tetragonal SnCs2F2I4 in I4/mmm by BEEF-vdW (remark: doubtful) → hole effective mass (harmonic mean over directions) 0.966 mₑ
tetragonal CoWZrSi2 in I-4m2 by r2SCAN (remark: doubtful: it includes the strain energy of another functional's geometry) → formation enthalpy -0.36 eV atom⁻¹
monoclinic C30H18 in C2/c by r2SCAN+D3(BJ) → calculated Eg (direct) 1.276 eV
Mn2Fe2Ge2N in C2/m by MACE-MPA-0 (machine-learned potential) → lowest zone-centre optic mode frequency (negative when imaginary) 82.44 1/cm
monoclinic Al2Ni in C2/m by LDA → average volume per atom 13.0 Å^3/atom
tetragonal RuSrO3 in I4/mcm, pressure: 1.5 GPa by PBEsol → average volume per atom 11.8 Å^3/atom [lab value: RuSrO3 (Pnma) at ambient pressure: volume 12.08 Å³/atom (diffraction)]
trigonal Zr4S2Se5Te in P3m1 by rev-vdW-DF2 → average DOS within approximately ±0.4 eV of the Fermi level 0.222 states/eV per atom
trigonal KCsTeF6 in P312, +1.2% [0001]/[11-20] shear strain by HSE06 → calculated band gap 5.37 eV
tetragonal CrGd2O6 in I-42m, in the unit cell of Gd2MoO6 by HSE06 → magnetization M 1.56 Bohr magnetons per atom
orthorhombic AlSb in Cmcm by LDA → formation enthalpy -0.02 eV atom⁻¹ [lab value: AlSb (cubic, F-43m): formation enthalpy -50.2 kJ/mol (298 K)]
Co4PdCu in Cm by HSE06 (remark: doubtful: it includes the strain energy of another functional's geometry) → formation enthalpy -0.06 eV atom⁻¹
tetragonal Ni3CoGe2 in P4mm, (001) biaxial strain, ε = +2.4% by PBEsol → average volume per atom 12.1 Å^3/atom